Simulation summary

With r²SCAN, we obtain for GdTiSbO6 in P312 a calculated energy gap of 3.36 eV.
With G0W0 with spin-orbit coupling, we obtain for Na2ZnGeO4 in Pc a calculated energy gap of 5.67 eV.
Calculations on half-Heusler NbRuSb with HSE06 yield a calculated energy gap of 1.01 eV.
With r2SCAN+rVV10, we obtain for parkerite-type Ni3Bi2Se2 a calculated energy gap of 0.00 eV.
Calculations on Er2GeO5 in P2_1/c with r²SCAN (remark: 4f levels left out) yield a calculated energy gap of 4.48 eV.
Calculations on In2GeSe in I-42d with r2SCAN+rVV10 yield a calculated energy gap of 0.21 eV.
Calculations on Mg4CdSe5 in I-4 with HSE06 yield a calculated energy gap of 3.15 eV.
With r2SCAN+rVV10, we obtain for antiperovskite Y3SnC a calculated energy gap of 0.00 eV.
Calculations on wurtzite-stannite Li2CdGeS4 with DD-RSH-CAM with spin-orbit coupling yield a calculated energy gap of 4.34 eV. As measured, Li2CdGeS4 (Pmn21) has a band gap of 3.1 eV (powder, diffuse reflectance).
With an optimally tuned hybrid with spin-orbit coupling, we obtain for LuAuO2 in R-3m a calculated energy gap of 3.79 eV.
With r²SCAN, we obtain for LaMg3Ga2 in Cmmm a calculated energy gap of 0.00 eV.
With HSE06, we obtain for LiGaTeS in I2_12_12_1 a calculated energy gap of 3.04 eV.
With HSE06, we obtain for K2PbIn2O6 in C2/m a calculated energy gap of 3.11 eV.
Calculations on BaWO4 in P2_1/c with r2SCANh yield a calculated energy gap of 4.99 eV.
Calculations on Ta5Ga2C3 in R-3m with r²SCAN yield a calculated energy gap of 0.00 eV.
With HSE06, we obtain for La3InTe2 in C2/m a calculated energy gap of 0.00 eV.